Simulation summary

AuF2 [No. 64] by r2SCAN+D3(BJ) -> atomic volume 15.2 A^3/atom
SrPdNi4 [No. 187] by PET-OMat-S (machine-learned potential) -> atomic volume 15.4 A^3/atom
In3GaAl3Sb7 [No. 160] by DFT-PBEsol -> atomic volume 31.4 A^3/atom
ZrPdCuIn [No. 216] by DFT-PBEsol -> atomic volume 16.8 A^3/atom
MnAu5 [No. 38] by DFT-PBEsol (remark: not the ground state) -> atomic volume 16.6 A^3/atom
Pb5HgSe6 [C2/m], -1.5% biaxial strain in the (001) plane by PET-OMAD-S (machine-learned potential) -> atomic volume 27.1 A^3/atom
RhAl3 [No. 194] by DFT-r2SCAN -> atomic volume 15.2 A^3/atom
SrCaO2 [No. 164], P-3m1 ordering, 38% unlike pairs by MACE-MPA-0 (machine-learned potential) -> atomic volume 15.9 A^3/atom
palmierite-type Sr3V2O8, ε_[1-100] = -1.5%, uniaxial by DFT-PBEsol -> atomic volume 13.7 A^3/atom; vs observed: unstrained Sr3V2O8 (R-3m): volume 14.10 Å³/atom (diffraction)
Sr2TaO4 [No. 139] by MACE-MPA-0 (machine-learned potential) -> atomic volume 14.8 A^3/atom
ZnSc2GeN4 [No. 121] by B1WC -> atomic volume 12.7 A^3/atom
ZrSnPt2Se8 [P1] by r2SCAN+rVV10 -> atomic volume 24.0 A^3/atom
VRu2HfN4 [No. 156] by DFT-PBEsol -> atomic volume 10.0 A^3/atom
BiTeSe3 [No. 11], at a pressure of 2 GPa by BEEF-vdW -> atomic volume 30.9 A^3/atom
Mg2Cd3S3Se2 [No. 44], ε_[001] = +1%, uniaxial by DFT-PBEsol -> atomic volume 25.2 A^3/atom
Cr3Au5 [No. 65], (001)-plane biaxial strain: -1.5% by DFT-PBEsol (remark: not the ground state) -> atomic volume 16.1 A^3/atom
FePt2Ni [No. 123], ε_[100] = +0.5%, uniaxial by EAM (force field) -> atomic volume 12.7 A^3/atom
TaNb2P3 [No. 71], at a pressure of 3 GPa by SevenNet-l3i5 (machine-learned potential) -> atomic volume 16.0 A^3/atom
Fe5Co6Ga [No. 65] by MACE-MPA-0 (machine-learned potential) -> atomic volume 11.7 A^3/atom
Co3Sn2 [No. 123] by optPBE-vdW -> atomic volume 14.9 A^3/atom
Mo3Nb [No. 63] by PET-OMat-S (machine-learned potential) -> atomic volume 16.3 A^3/atom
Ni5B2 [No. 65], magnetic moments reversed on every other (100) plane by DFT-PBEsol (remark: doubtful: a label or description may not fit the structure that was computed) -> atomic volume 9.0 A^3/atom
TaNbO5 [No. 6], (001)-plane biaxial strain: +2.4% by DFT (LDA) -> atomic volume 14.0 A^3/atom
Pd2AuNiSn4 [No. 164] by DFT-r2SCAN -> atomic volume 19.9 A^3/atom
SiO2 [Ama2] by MACE-MPA-0 (machine-learned potential) -> atomic volume 15.9 A^3/atom; vs observed: SiO2 (P3221): volume 12.56 Å³/atom (diffraction)
V6Cr2Mo3In [No. 71], at a pressure of 12 GPa by DFT-PBEsol -> atomic volume 13.1 A^3/atom
COSe [No. 160] by DFT (LDA) -> atomic volume 19.8 A^3/atom
BaZn2Bi2 [No. 164] by PET-OMAD-S (machine-learned potential) -> atomic volume 30.3 A^3/atom
TiVIr6 [No. 187] by DFT-r2SCAN -> atomic volume 14.0 A^3/atom
Ca3ScNSb2 [No. 71], ε_[010] = -0.5%, uniaxial by DFT-HSE06 -> atomic volume 24.2 A^3/atom
WSi [P213] by PET-MAD-S 1.6 (machine-learned potential) -> atomic volume 14.2 A^3/atom
Sr2HfNbSe6 [No. 123] by DFT-r2SCAN -> atomic volume 27.0 A^3/atom